First-principles data

| formula | symmetry | system | method | remark | result | experiment |
|---|---|---|---|---|---|---|
| InGaS2Se | Cm | - | HSE12 | - | calculated electronic band gap 1.67 eV | - |
| VCu2Ge | I4/mmm | +2% uniaxial strain along [110] | SCAN | - | mean density of states in a window of roughly ±0.2 eV centred on E_F 0.789 states/eV per atom; ⟨v_F⟩ 3.728 10⁵ m/s | - |
| cadmium copper iodide CdCu2I4 | I-42m | - | DD-PBE0 | - | calculated E_g (direct) 2.730 eV | - |
| CuAl2PS2 | I-4m2 | - | PET-MAD-S 1.6+D3(BJ) (machine-learned potential) | - | cell volume per atom 18.8 Å3/atom | - |
| W8Pt intermetallic | I4/mmm | - | rSCAN | - | calculated electronic band gap 0.00 eV | - |
| RbSeO2F | P21/m | +1.6% biaxial strain in the (001) plane, other dimensions held | HSE06 | - | average nearest-neighbour interatomic distance 1.962 Å; d_min(F–first shell) 1.862 Å; longest F–neighbour distance in the first coordination sphere 1.862 Å | - |
| cobalt tungsten phosphide CoWP2 | P6_3/mmc | - | r2SCAN | - | formation energy from the elements -0.51 eV atom⁻¹ | - |
| Gd2Fe2O3Se2 | I4/mmm | - | r2SCAN | - | total magnetic moment per atom 2.44 μB per atom | - |
| Al7P2AsSb4 | R3m | - | HSE06 | - | calculated E_g (direct) 1.007 eV | - |
| zirconium germanide ZrGe3 | Cmcm | - | PET-MAD-S 1.6 (machine-learned potential) | - | formation energy from the elements -0.36 eV atom⁻¹ | - |
| Co4Sn intermetallic | R-3m | - | PET-OMat-S (machine-learned potential) | without LO-TO splitting | highest optical phonon frequency at Γ 244 1/cm | - |
| Mg2NiPdO6 | R3 | - | LDA | doubtful: it includes the strain energy of another functional's geometry | formation energy from the elements -1.80 eV atom⁻¹ | - |
| niobium silver germanide NbAgGe2 | P4/nmm | - | PBEsol | without LO-TO splitting | highest optical phonon frequency at Γ 248 1/cm | - |
| HfSn2GeO8 | Cmmm | - | PBEsol | - | ε(0) 17.3 | - |
| MgPt6Ga intermetallic | P4/mmm | - | r2SCAN | - | formation energy from the elements -0.55 eV atom⁻¹ | - |
| barium strontium ruthenium oxide BaSrRu2O6 | Imm2 | +0.75% uniaxial strain along [001] | r2SCAN | - | total magnetic moment per atom 0.40 μB per atom | - |
| Cr3Ga | Pm-3n | - | PET-OMat-S (machine-learned potential) | - | formation energy from the elements 0.02 eV atom⁻¹ | formation enthalpy = -47.2 kJ/mol (powder, 298 K, direct synthesis calorimetry) |
| FeS2I | C2/m | - | PBEsol | - | cell volume per atom 19.4 Å3/atom | - |
| titanium gallium oxide Ti6Ga2O | Fm-3m | - | HSE06 | - | calculated electronic band gap 0.39 eV | - |
| lanthanum tin lead oxide La4SnPbO10 | P2/m | +3% uniaxial strain along [010] | B3LYP | - | calculated electronic band gap 2.91 eV | - |
| Ag2AuGa4 intermetallic | C2/m | - | PBEsol | - | bulk elastic modulus 63 GPa | - |
| CsGeO6Cl | P312 | +1.6% uniaxial strain along [11-20], other dimensions held | HSE06 | - | average nearest-neighbour interatomic distance 1.842 Å; d_min(Cs–first shell) 3.021 Å; longest Cs–neighbour distance in the first coordination sphere 3.041 Å | - |
| hafnium tin platinum sulfide HfSnPt2S8 | C2/m | - | PET-OMat-S (machine-learned potential) | - | bulk elastic modulus 42 GPa | - |
| Sn2As2Te5 | P-3m1 | -0.5% biaxial strain in the (0001) plane | rev-vdW-DF2 | - | strain energy 0.345 meV/atom; avg. in-plane stress (+ = tension) -0.371 GPa | - |
| AgCuZnSiTe4 | I-4 | - | PET-MAD-S 1.6 (machine-learned potential) | - | formation energy from the elements -0.22 eV atom⁻¹ | - |
| Y2WMoGe2C | Cm | on the lattice of Y2WMoSi2C | PBEsol | - | mean density of states in a window of roughly ±0.2 eV centred on E_F 0.252 states/eV per atom | - |
| C12H28NiP2Se4 | P2_1/c | at 3 GPa | r2SCAN+rVV10 | - | cell volume per atom 8.9 Å3/atom | C12H28NiP2Se4 (P21/c) at ambient pressure: volume = 10.85 Å³/atom (100 K, diffraction) |
| ordered TiSi0.5Ge0.5 | C2/m | - | PET-OMat-S (machine-learned potential) | without LO-TO splitting | highest optical phonon frequency at Γ 368 1/cm | - |
| InCrFCl2 | P4/mmm | spins 120° spiral | r2SCAN | - | total magnetic moment per atom 0.00 μB per atom | - |
| CrPt4Ni3 intermetallic | I4/mmm | -1.2% uniaxial strain along [001] | PBEsol | - | mean density of states in a window of roughly ±0.2 eV centred on E_F 1.431 states/eV per atom; degree of spin polarisation around E_F -0.28 %; largest local spin magnetic moment μ_spin 2.101 μB; magnetocrystalline anisotropy energy (positive for an easy axis) -0.293 meV/atom; magnetocrystalline anisotropy constant K (K > 0 for an easy axis) -3.631 MJ/m³; orbital moment of the most magnetic element 0.075 μB | - |
| RhSbSe4 | C2/m | - | PBEsol+DMFT | - | largest persistent d-electron local moment in the paramagnet 0.000 μB; max. instantaneous d moment 1.223 μB | - |
| CsFe2As2 | I4/mmm | - | PBEsol+DMFT | - | largest persistent d-electron local moment in the paramagnet 0.859 μB; max. instantaneous d moment 1.932 μB; mass enhancement m*/m 2.088 | - |